We ran an index that was given by hand on half-Heusler HfNiSn (No. 216) (gap: HSE06, wavelength: 365, period: 100, width: 30, height: 150) (remark: with an index that was given by hand) and found that its transmission of the wire grid at 365 nm is 58 %, its film refractive index at 365 nm is 4.02 and its imaginary refractive index k of the film at 365 nm is 2.49. We ran r2SCAN+rVV10 on the (110) surface of MnNbTe (F-43m) (no spin) and found that its surface formation energy is 2.05 J/m2. We ran r2SCAN+U on Ba4NiO5 (P4/nmm) and found that its formation energy is -2.51 eV/atom. When orthorhombic K2NaPO4 (No. 62) is calculated with DFT-r2SCAN (remark: without LO-TO splitting), the ω_max(Γ) is 1086 cm-1. We ran DFT-HSE06 on triclinic YSbO4 (No. 2) and found that its computed min. direct gap is 4.43 eV. When hexagonal NaSnP (No. 186) is calculated with r2SCAN+rVV10, the formation energy is -0.39 eV/atom. We ran an index that was given by hand on rhombohedral CuNbO3 (No. 161) (gap: HSE06, wavelength: 193, period: 100, width: 30, height: 150) (remark: with an index that was given by hand) and found that its wire-grid PER at 193 nm is 62.0 dB, its transmission of the wire grid at 193 nm is 28 %, its film refractive index at 193 nm is 2.22 and its imaginary refractive index k of the film at 193 nm is 1.17. We ran DFT-HSE06 on CuAlS2 (Pmc21) and found that its formation energy is -0.97 eV/atom. We ran DFT-r2SCAN on Y6Ni2Rh (Immm) and found that its computed bandgap is 0.00 eV. When monoclinic Na2TlW2Mo2O12 (No. 8) is calculated with DFT-r2SCAN, the cell volume per atom is 14.7 A^3/atom. When the (013) surface of TiTa5W5B2 (Amm2) is calculated with DFT-r2SCAN, the surface formation energy is 3.54 J/m2. We ran DFT-r2SCAN on orthorhombic MgNbB4 (No. 71) (spin-orbit: if heavy) and found that its logarithmic average phonon frequency ω_log is 42.7 meV and its electron–phonon coupling constant times mean square phonon energy (r2SCAN, including any spin–orbit correction) is 989 meV². We ran DFT-HSE06 on monoclinic Ga3AlN4 (No. 8) and found that its computed min. direct gap is 3.75 eV, its computed electronic band gap E_g with SOC included is 3.74 eV, its mass per unit volume is 5.45 g/cc and its ΔE vs. competing phases is 5 meV atom⁻¹. As measured, Al0.25Ga0.75N (alloy, amorphous) has an optical gap of 4.1 eV (film, from transmission cutoff near 300 nm, UV-visible transmission). As measured, Ga3AlN4 (alloy, P63mc) has a band gap of 3.95 eV (film, 106 nm, 300 K, spectroscopic ellipsometry). When monoclinic Bi3SbTe6 (No. 11) is calculated with r2SCAN+rVV10, the shear modulus is 8 GPa and the E is 22 GPa. We ran HSEsol on triclinic CdAu2SnS4 (No. 2) and found that its computed bandgap is 1.43 eV. We ran r2SCAN+rVV10 on cubic K3Tc4O12 (No. 195) and found that its cell volume per atom is 14.0 A^3/atom. When rhombohedral Mg2TiN2F2 (No. 166) is calculated with DFT-r2SCAN, the formation energy is -2.49 eV/atom. When rhombohedral MgMn(CO3)2 (No. 148) (temperature: 300) is calculated with r2SCAN+U, the 4-phonon to total scattering rate ratio τ_4ph⁻¹/τ_tot⁻¹ for heat-carrying modes (phonon BTE, r2SCAN+U, 300 K) is 9.4 % and the phonon mean free path at 50% cumulative lattice thermal conductivity at 300 K (BTE, r2SCAN+U) is 18.2 nm. We ran DFT-r2SCAN on a rhombohedral CuZnS2(11-20) slab (No. 160) and found that its work function φ is 5.42 eV. When orthorhombic MnAg3 (No. 65) is calculated with DFT-r2SCAN, the bulk modulus K is 99 GPa. When Mg2PdAgGeSb (I212121) is calculated with r2SCAN+rVV10, the mass per unit volume is 6.26 g/cc, the ΔE vs. competing phases is 84 meV atom⁻¹, the atomisation energy per atom is 3.35 eV/atom and the DOS at the Fermi level is 0.36 per eV per atom. When an orthorhombic NbPtGe(112) slab (No. 62) is calculated with DFT-r2SCAN, the surface formation energy is 1.51 J/m2. We ran an index that was given by hand on cubic SrCa3Te4 (No. 221) (gap: HSE06, wavelength: 248, period: 100, width: 30, height: 150) (remark: a lower bound, with an index that was given by hand) and found that its wire-grid PER at 248 nm is 66.1 dB. We ran r2SCAN+DMFT at 600 K with a fixed double counting on orthorhombic FeNiB2 (No. 26) (double counting: fixed, bands: r2scan, kelvin: 600) and found that its sensitivity of the electrical resistivity to a factor-of-ten decrease in the assumed scattering rate is 24 % and its paramagnetic DMFT electronic thermal conductivity at 600 K is 8.2 W/(m·K).